First-principles data

In the lab, unstrained RbZn4As3 (P4/mmm) shows a volume of 22.52 Å³/atom (200 K, diffraction). When tetragonal RbZn4As3 in P4/mmm (+1.6% [110] uniaxial strain) is calculated with PBEsol+D3(BJ), the cell volume per atom is 20.6 Å3/atom. We ran CHGNet 0.3.0 (machine-learned potential) on trigonal In3GaN4 in P3m1 ((0001) biaxial strain, ε = +2%) and found that its cell volume per atom is 15.3 Å3/atom. When orthorhombic Sn2GeSi in C222 is calculated with r2SCAN meta-GGA, the cell volume per atom is 22.3 Å3/atom. We ran r2SCAN meta-GGA on PbSrTi2O6 in P4/mmm and found that its cell volume per atom is 12.1 Å3/atom. We ran SevenNet-l3i5+D3(BJ) (machine-learned potential) on SrHfS3 in P4mm and found that its cell volume per atom is 24.2 Å3/atom. When CrMoN2 in P-3m1 is calculated with DFT (PBE) (remark: doubtful), the cell volume per atom is 9.1 Å3/atom. Measurements on MnCO3 (R-3c) find a volume of 10.28 Å³/atom (diffraction). When calcite-type MnCO3 is calculated with SevenNet-l3i5 (machine-learned potential), the cell volume per atom is 10.8 Å3/atom. When monoclinic Zr2Ta5C7 in C2/m is calculated with MACE-MPA-0 (machine-learned potential), the cell volume per atom is 11.6 Å3/atom. Measurements on CdI2 (R3m) find a volume of 35.47 Å³/atom (diffraction). When CdI2 in R3m is calculated with SevenNet-l3i5+D3(BJ) (machine-learned potential), the cell volume per atom is 35.5 Å3/atom. When hexagonal CrTi6C4Al in P-6m2 ((0001) biaxial strain, ε = -0.5%) is calculated with DFT (PBE), the cell volume per atom is 12.4 Å3/atom. We ran DFT-LDA on Pd4InGa in P-6m2 and found that its cell volume per atom is 14.9 Å3/atom. We ran GFN1-xTB (tight binding) on tetragonal Ga2AlP3 in I-4m2 and found that its cell volume per atom is 22.1 Å3/atom. When tetragonal HfZrO4 in P-4m2 is calculated with revPBE, the cell volume per atom is 11.7 Å3/atom. When orthorhombic TiIrO4 in Cmmm (+1% [001] uniaxial strain) is calculated with DFT-LDA, the cell volume per atom is 10.3 Å3/atom. When tetragonal KNaNiF4 in I4mm is calculated with SevenNet-l3i5 (machine-learned potential), the cell volume per atom is 14.6 Å3/atom. Measurements on unstrained GaP (F-43m) find a volume of 20.24 Å³/atom (diffraction). When 2H-GaP ((10-10) biaxial strain, ε = -0.8%) is calculated with GFN1-xTB (tight binding), the cell volume per atom is 22.3 Å3/atom.